Simulation summary

Calculations on Cu2GaO2Se2Y in P4mm with MACE-MPA-0 (machine-learned potential) yield a cell volume per atom of 17.7 Å³/atom.
Calculations on CF4 in C2/c (under 8 GPa pressure) with vdW-DF3-opt1 yield a cell volume per atom of 9.2 Å³/atom.
With DFT (r2SCAN), we obtain for ordered Au2Cd0.5Hg0.5Br4 in Amm2 a cell volume per atom of 31.7 Å³/atom.
Calculations on MgPZr3 in Pm-3m with MACE-MPA-0 (machine-learned potential) yield a cell volume per atom of 23.5 Å³/atom.
With MACE-MPA-0 (machine-learned potential), we obtain for Al5Pt2Ta in I4/mmm a cell volume per atom of 15.3 Å³/atom.
Calculations on Ge12SiSn in R3m with DFT-PBEsol yield a cell volume per atom of 23.4 Å³/atom.
With DFT (r2SCAN), we obtain for Cr2Ir in Cmcm a cell volume per atom of 12.5 Å³/atom.
With PBEsol+D3, we obtain for ordered K2Na0.5Li0.5BP2 in Cm (under 3 GPa pressure) a cell volume per atom of 22.3 Å³/atom.
Calculations on ordered Ge0.8Sn0.2O in I4 with DFT (r2SCAN) yield a cell volume per atom of 15.5 Å³/atom.
Calculations on IrSe3Y4 in Cmmm with DFT (r2SCAN) yield a cell volume per atom of 24.5 Å³/atom.
With hybrid DFT (HSE06), we obtain for MgMnCoPt in P-42m (+1% biaxial strain in the (100) plane) a cell volume per atom of 15.3 Å³/atom.
Calculations on F6GaK2Li in Fm-3m (under 7.5 GPa pressure) with vdW-DF3-opt2 yield a cell volume per atom of 11.3 Å³/atom.
Calculations on MnNi10 in C2/m (+3.6% strain applied along the [010] axis) with SevenNet-0 (machine-learned potential) yield a cell volume per atom of 11.0 Å³/atom.
Calculations on Al5AsN3P in Imm2 (under biaxial strain of +0.5% in the (010) plane) with DFT (r2SCAN) yield a cell volume per atom of 14.1 Å³/atom.
Calculations on Ni3Ti in Pmmn with MEAM (force field) yield a cell volume per atom of 12.1 Å³/atom. When Ni3Ti (P63/mmc) is measured, the volume is 11.67 Å³/atom (diffraction).
With PET-OMAD-S (machine-learned potential), we obtain for ZnWO4 in P2/c a cell volume per atom of 10.9 Å³/atom. When ZnWO4 (P2/c) is measured, the volume is 11.07 Å³/atom (293 K, diffraction).